Simulation summary

PBEsol run on K2PdH2 in I4/mmm finished: effective mass of electrons = 0.29 mₑ
SevenNet-l3i5 (machine-learned potential) run on Pb3Si in Pmma (remark: doubtful: it relaxed to a cell whose proportions differ from the given one's by over 8%) finished: heat of formation = 0.4 eV atom⁻¹
PBEsol run on HgPb3S4 in P-43m finished: heat of formation = -0.2 eV atom⁻¹
PBEsol run on ThCr2Si2-type SrCo2Si2 in I4/mmm finished: average DOS within approximately ±0.2 eV of the Fermi level = 0.441 states/eV per atom
PBEsol run on YRu2SiP in I4mm finished: cell volume per atom = 16 Å³/atom
PBEsol run on GaAl6As7 in I-4m2 finished: ε(0) = 12
PET-OMAD-S+D3(BJ) (machine-learned potential) run on wurtzite BP in P63mc, +1.5% biaxial strain in the (10-10) plane, other dimensions held finished: strain energy per atom = 6.995 meV per atom, average in-plane stress (tensile positive) = 6.321 GPa
PBEsol+D3(BJ) run on rock-salt CdS, +4.5% uniaxial strain along [001] (remark: without LO-TO splitting) finished: top zone-centre optical mode = 189 1/cm [observed: CdS (F-43m): highest zone-centre phonon 246 cm⁻¹ (film, 4.1 nm, 100 K, in situ resonant Raman)]
PBEsol run on CaZn2As2 in P-3m1, -2% biaxial strain in the (0001) plane finished: lattice parameter a = 4.042 Å, lattice parameter c = 6.994 Å, density = 5.381 g/cc, ⟨dNN⟩ = 2.564 Å, shortest Zn nearest-neighbour distance = 2.469 Å, distance from Zn to its farthest first-shell neighbor = 2.592 Å [observed: unstrained CaZn2As2 (CaAl2Si2 type, P-3m1): a = 4.162, c = 7.01 Å (X-ray diffraction), density 5.06 g/cm³ (X-ray density, X-ray diffraction)]
LDA run on BaSn2S3 in I4/mmm (remark: doubtful: the gap is so narrow that the bands may be inverted) finished: hole effective mass (harmonic mean over directions) = 0.086 mₑ
LDA run on CaSnS2 in P4/mmm, on the lattice of CaSnSe2 (remark: doubtful: the gap is so narrow that the bands may be crossed or inverted) finished: computed energy band gap = 0.1 eV
PET-OMat-S (machine-learned potential) run on MgNiCuZn in F-43m, at 10 GPa (remark: without LO-TO splitting) finished: top zone-centre optical mode = 338 1/cm
OFR2 run on D019 WIr3 in P63/mmc finished: computed energy band gap = 0.0 eV
WC run on SrAlO3 in Pm-3m, +4.5% shear strain between [110] and [001] finished: computed energy band gap = 0.0 eV
r2SCAN run on ordered Cd0.25Mg0.75O in Cmmm finished: density = 5.004 g/cc, ⟨dNN⟩ = 2.131 Å, lattice parameter a = 6.186 Å, lattice parameter b = 8.718 Å, lattice parameter c = 3.068 Å, average distance from the Cd site to its 6 nearest neighbors = 2.278 Å
LDA run on CdCN2 in R-3m, +1% biaxial strain in the (0001) plane finished: computed energy band gap = 2.2 eV
r2SCAN run on SrMn2As2 in P-3m1, on the lattice of SrMn2P2 (remark: doubtful: it relaxed to a cell whose proportions differ from the given one's by over 8%) finished: total magnetic moment per atom = 1.9 μB/atom
r2SCAN run on MnAg2 in P4/nmm (remark: not the ground state) finished: Debye temperature (elastic) = 252.5 K
HSE06 run on NbRhIr2 in P4/mmm finished: heat of formation = -0.8 eV atom⁻¹
HISS+SOC run on WTi3N4 in P3m1 finished: computed energy band gap = 0.0 eV
PBEsol run on ScZr2 in I4/mmm (remark: doubtful) finished: mean Fermi speed = 2.488 10⁵ m/s
rVV10 run on Rh3P3I5Cl in P31m finished: heat of formation = -0.6 eV atom⁻¹
mBEEF run on CaAl2C2 in P-3m1 finished: effective mass of electrons = 0.40 mₑ
rev-vdW-DF2 run on CsCl2 in I4/mmm finished: cell volume per atom = 38 Å³/atom